DFT results

Task: estimate the mTASK result for RbVBr3 (rubidium vanadium bromide) in #194 (remark: not the ground state).
Answer: largest atomic spin magnetic moment 2.833 μ_B
When RbVBr3 (P63/mmc) is measured, the ordered moment is 1.53 μB (for V, neutron diffraction).

Q: What does r2SCAN+D3(BJ)-ATM give for F2GaO6ScSe2 in #6?
A: The effective mass of electrons is 0.75 m_e.

Q: What does PBEsol give for Ga2Se2Te in Immm (remark: doubtful)?
A: The N(E) within ~0.2 eV of E_F is 0.393 states/eV per atom.

Task: estimate the HSE06 result for intermetallic PtCuNi2 in #123.
Answer: N(E) within ~0.4 eV of E_F 0.356 states/eV per atom, near-E_F spin polarization -35.40 %, largest atomic spin magnetic moment 0.983 μ_B and energy of mixing ΔE_mix (reference states: PtNi3 and PtCu3, both in space group Pm-3m) 27.68 meV per atom

Q: What does HSE06 give for Ga3Al2Bi4Sb (gallium aluminum bismuth antimonide) in #1?
A: The E_form is -0.1 eV atom⁻¹.

Q: What does r2SCAN give for indium vanadate (InVO4) in #141?
A: The average high-frequency dielectric constant is 4.446, the n_avg (long-wavelength limit, mean over directions) is 2.108 and the birefringence (n_e − n_o) is 0.136.

Q: What does HSE06+BSE give for fluorite thoria (at 9 GPa) (remark: doubtful)?
A: The binding energy of the lowest Q = 0 exciton is 0.499 eV and the refractive index at λ = 589 nm from the Bethe–Salpeter equation is 2.193.
In experiments on ThO2 (Fm-3m) at ambient pressure, the refractive index is 2.1113 (at 589 nm).

Task: estimate the r2SCAN+D3(BJ) result for GaSCl in R3m.
Answer: D_calc 3.277 g/cm^3, average nearest-neighbour interatomic distance 2.187 Å, a-axis lattice constant 3.629 Å and avg. NN distance at the Ga site (4 neighbors) 2.267 Å

Task: estimate the r2SCAN+D3(BJ) result for RbOsF6 in R-3m.
Answer: average volume per atom 16 A^3/atom

Task: estimate the PBEsol result for ScInN2 in I41/amd.
Answer: lowest optical phonon frequency at Γ (imaginary shown as negative) 140.6 1/cm, average high-frequency dielectric constant 9.540, isotropic average of the lattice thermal conductivity tensor at 300 K 12.13 W/m-K, phonon thermal conductivity perpendicular to the c-axis at 300 K 12.49 W/m-K, lattice thermal conductivity in the c direction at 300 K 11.39 W/m-K and average κ_L at 300 K (isotopically pure) 12.13 W/m-K

Task: estimate the PBEsol result for ordered Ni4Sn0.5Ge0.5 in #12.
Answer: isotropic shear modulus μ (Hill approximation) 56.00 GPa, Young's modulus E in the Hill approximation 151.8 GPa, Poisson's ratio ν_H in the Hill approximation 0.355, polycrystalline P-wave velocity 5.357 km s⁻¹, shear sound speed (polycrystalline) 2.539 km s⁻¹ and Debye temperature Θ_D from the average sound velocity 365.2 K

Task: estimate the LC-ωPBE result for ordered Ge0.25Si0.75 in #122 (under uniaxial strain of -1.5% in the [100] direction).
Answer: average volume per atom 20 A^3/atom

Q: What does r2SCAN give for Au4Ca4BiSb3 in P-43m?
A: The computed energy band gap is 0.0 eV.

Q: What does r2SCAN give for hexagonal CoGeMn in #194 (under uniaxial strain of -1.5% in the [11-20] direction)?
A: The magnetic moment per atom is 1.4 Bohr magnetons per atom.
Measurements on unstrained CoGeMn (Ni2In type, P63/mmc) find a saturation moment per atom of 0.92 μB (approximate).

Q: What does RPA@r2SCAN give for Ti7Ge (titanium germanide) in #200 (remark: doubtful: it includes the strain energy of another functional's geometry)?
A: The E_form is -0.1 eV atom⁻¹.

Q: What does evGW0@r2SCAN give for ordered Cd0.25Zn0.75S in #115?
A: The computed energy band gap is 3.2 eV.
Experiment gives Cd0.25Zn0.75S (alloy, P63mc) a band gap of 3.2 eV (film, optical absorption).

Q: What does HSE06 give for OSZn2 in #122?
A: The D_calc is 4.806 g/cm^3, the average nearest-neighbour interatomic distance is 2.088 Å, the a-axis lattice constant is 4.998 Å, the lattice parameter c is 9.896 Å and the avg. distance from Zn to its 2 NNs is 2.007 Å.

Task: estimate the r2SCAN result for intermetallic Sr2Cu in #139.
Answer: D_calc 3.770 g/cm^3, average nearest-neighbour interatomic distance 3.266 Å, a-axis lattice constant 3.842 Å, lattice parameter c 14.25 Å and avg. NN distance at the Cu site (8 neighbors) 3.266 Å

Q: What does PET-MAD-S 1.6+D3(BJ) (machine-learned potential) give for MgTe in F-43m?
A: The isotropic average of the lattice thermal conductivity tensor at 300 K is 15.24 W/m-K and the average κ_L at 300 K (isotopically pure) is 15.95 W/m-K.

Q: What does mBEEF give for Mn2CSb in P63/mmc?
A: The magnetic moment per atom is 1.3 Bohr magnetons per atom.

Q: What does PET-MAD-S 1.6 (machine-learned potential) give for Au2CdS3SeSn in #8?
A: The isotropic shear modulus μ (Hill approximation) is 15.12 GPa, the Young's modulus E in the Hill approximation is 40.45 GPa, the Poisson's ratio ν_H in the Hill approximation is 0.338, the polycrystalline P-wave velocity is 3.033 km s⁻¹, the shear sound speed (polycrystalline) is 1.501 km s⁻¹ and the Debye temperature Θ_D from the average sound velocity is 172.1 K.

Task: estimate the r2SCAN result for α-vanadium(V) oxide in #59 ((001) in-plane biaxial strain of -0.5%).
Answer: lowest optical phonon frequency at Γ (imaginary shown as negative) 65.89 1/cm, average high-frequency dielectric constant 4.944 and n_avg (long-wavelength limit, mean over directions) 2.224
Experimentally, unstrained V2O5 (Pmmn) has an electronic permittivity of 4 and a refractive index of 2.42.

Q: What does PET-OMAD-S+D3(BJ) (machine-learned potential) give for Ga5InSe3Te3 in #8 (under uniaxial strain of +1% in the [010] direction) (remark: without LO-TO splitting)?
A: The maximum zone-center phonon frequency (no LO-TO splitting) is 287 1/cm.

Q: What does r2SCAN give for intermetallic Ti2HfBi in #123?
A: The D_calc is 10.03 g/cm^3, the average nearest-neighbour interatomic distance is 2.965 Å, the a-axis lattice constant is 3.566 Å, the lattice parameter c is 6.289 Å and the avg. NN distance at the Hf site (10 neighbors) is 3.017 Å.

Task: estimate the evGW0@r2SCAN result for BeSe3TeZn3 in #160.
Answer: computed energy band gap 2.2 eV

Task: estimate the PET-OMat-S (machine-learned potential) result for Sr2FeO2F2 in I4/mmm (-1.2% uniaxial strain along [110]).
Answer: average volume per atom 15 A^3/atom

Q: What does PBEsol give for InBiTe2 (indium bismuth telluride) in #12?
A: The avg. NN distance at the Te site (4 neighbors) is 3.002 Å.

Q: What does PET-MAD-S 1.6 (machine-learned potential) give for Rb2LiIrCl6 in I4/m (remark: doubtful)?
A: The lowest optical phonon frequency at Γ (imaginary shown as negative) is 35.59 1/cm.

Q: What does HSE06 give for InGaAlN3 (indium gallium aluminum nitride) in #156 (at 5 GPa)?
A: The computed energy band gap is 2.0 eV.

Task: estimate the r2SCAN result for ordered InAs0.4Sb0.6 in #119.
Answer: average volume per atom 32 A^3/atom

Task: estimate the r2SCAN result for K2Li2SeTe in P4mm.
Answer: a-axis lattice constant 4.666 Å, lattice parameter c 7.498 Å, D_calc 3.038 g/cm^3, average nearest-neighbour interatomic distance 2.946 Å, shortest Te–neighbor distance in the first coordination shell 2.815 Å and largest Te–ligand distance in the first coordination shell 2.815 Å

Task: estimate the PET-MAD-S 1.6 (machine-learned potential) result for NiAs-type titanium monoselenide in #194 ((11-20) in-plane biaxial strain of +1%).
Answer: lowest optical phonon frequency at Γ (imaginary shown as negative) 167.4 1/cm